DFT results

According to PET-OMAD-S (machine-learned potential), B1 HfN (remark: without LO-TO splitting) has a top zone-centre optical mode of 518 cm-1.
At the LDA+U level, LiTiTe$_{2}$ (P$\bar{3}$m1, No. 164) shows a density of states within about 0.2 eV of the Fermi energy of 0.280 states/eV per atom, an average Fermi velocity of 2.013 10⁵ m/s, a spin polarization around the Fermi energy of 96.44 % and a maximum local spin moment of 0.907 μ_B.
At the PBEsol level, Mo2ZrTiN4 (P4mm) shows a calculated energy band gap of 0.00 eV.
When NaI (Fm-3m) is measured, the band gap is 5.9 eV (rock salt, mostly low-temperature values). According to r2SCAN, NaI (Fm$\bar{3}$m, No. 225) has a calculated energy band gap of 4.53 eV.
According to EAM (force field), AgCuTi2 (P3m1) has a mean atomic volume of 16.5 Å³ per atom.
At the WC level, NbGe$_{3}$ (I4/mmm, No. 139) (on the lattice of NbGa3) shows a density of states within about 0.2 eV of the Fermi energy of 0.690 states/eV per atom and an average Fermi velocity of 5.137 10⁵ m/s.
According to optB88-vdW, GaBNP (P3m1, No. 156) has a calculated energy band gap of 0.48 eV.
According to r2SCAN, NbHfCN (P4/mmm, No. 123) has a lowest optical-branch frequency at the BZ center (negative for an imaginary mode) of 171.6 cm-1.
According to PET-OMat-S (machine-learned potential), InBN$_{2}$ (P$\bar{4}$m2, No. 115) has a shear modulus (VRH average) of 105.1 GPa, an E$_{VRH}$ of 268.0 GPa, a c$_{11}$ of 350.8 GPa, a c$_{12}$ of 76.85 GPa, a c$_{13}$ of 139.8 GPa and a c$_{33}$ of 387.6 GPa.
As measured, ZnTe (F-43m) has an electron mass of 0.13 m_e. According to vdW-DF-C09, cubic ZnTe has a CBM effective mass of 0.08 m_e.
When In0.5Ga0.5N (alloy, wurtzite, P63mc) is measured, the band gap is 1.75 eV (film, 295 K, optical absorption). According to HSE06@PBE, ordered In$_{0.5}$Ga$_{0.5}$N (R$\bar{3}$m, No. 166) has a calculated E$_{g}$ (direct) of 1.654 eV.
According to PBE+D4, rock-salt CaS (+2% uniaxial strain along [001], other dimensions held) has a hole effective mass m$_{h}$* harmonically averaged over directions of 0.500 m_e, a strain energy E$_{s}$ of 3.400 meV atom⁻¹ and a longitudinal stress in uniaxial tension (+) or compression (−) of 2.425 GPa.
At the PET-OMat-S (machine-learned potential) level, zinc-blende GaAs (F-43m) (-3% biaxial strain in the (111) plane) shows a strain energy E$_{s}$ of 19.57 meV atom⁻¹ and a mean in-plane stress σ$_{∥}$ (positive = tensile) of -4.647 GPa.
At the PBE level, B2 MgAu (Pm$\bar{3}$m, No. 221) (-2.4% uniaxial strain along [001]) shows a basal-plane resistivity scaling figure of merit (ρ$_{0λ}$) of 8.663 10⁻¹⁶ Ω m², a ρ$_{0}$ × λ (∥ c) of 8.627 10⁻¹⁶ Ω m², a strain energy E$_{s}$ of 0.150 meV atom⁻¹ and a longitudinal stress in uniaxial tension (+) or compression (−) of -0.960 GPa.
According to r2SCAN, β1-Cu$_{3}$Al has a density of states within about 0.2 eV of the Fermi energy of 0.256 states/eV per atom, an average Fermi velocity of 12.24 10⁵ m/s, a directionally averaged bare plasma frequency of 9.278 eV and a direction-averaged ρλ of 7.113 10⁻¹⁶ Ω m².
At the PBE level, antifluorite Na$_{2}$Te (+0.8% uniaxial strain along [110]) shows a calculated E$_{g}$ (direct) of 1.838 eV.
At the PBEsol level, GaAlN2 (P4/mmm) (+1.2% biaxial strain in the (001) plane) shows a calculated energy band gap of 1.02 eV.
According to PBEsol, GaBPSb (P3m1, No. 156) has an aggregate shear-wave velocity V$_{S}$ of 3.574 km s⁻¹ and an elastic Debye temperature θ$_{D}$ of 440.8 K.
According to rSCAN, LuNiSb (F-43m) (on the lattice of ScNiSb) has a net magnetic moment μ of 0.00 μ_B/atom.
Experiment gives V3Sb (Pm-3n) a volume of 14.71 Å³/atom (diffraction). According to PET-OMAD-S (machine-learned potential), A15 V3Sb (Pm-3n) has a mean atomic volume of 14.4 Å³ per atom.
In experiments on ZnAl2O4 (Fd-3m) at ambient pressure, the volume is 9.44 Å³/atom (diffraction). At the rigid-ion Morse (force field) level, ZnAl$_{2}$O$_{4}$ spinel (at 12 GPa) shows a mean atomic volume of 8.9 Å³ per atom.
According to PBEsol, LiTiSe$_{2}$ (P$\bar{3}$m1, No. 164) (on the lattice of LiTiS2) (remark: doubtful) has a 300 K lattice-scattering resistivity in the basal plane of 51.09 micro-ohm cm, a phonon-induced electrical resistivity in the c direction at room temperature of 80.10 micro-ohm cm, an electron-phonon coupling constant λ of 0.654 and an electronic mean free path ℓ at room temperature of 2.763 nm.
Experiment gives LiZnP (F-43m) at ambient pressure a highest zone-centre phonon of 363 cm⁻¹ (Raman scattering). According to PBEsol, LiZnP (F-43m) (at 3 GPa) (remark: without LO-TO splitting) has a top zone-centre optical mode of 402 cm-1.
According to PBE, Ta3Ni (Pm-3m) has a density of states within about 0.2 eV of the Fermi energy of 1.206 states/eV per atom and an average Fermi velocity of 3.411 10⁵ m/s.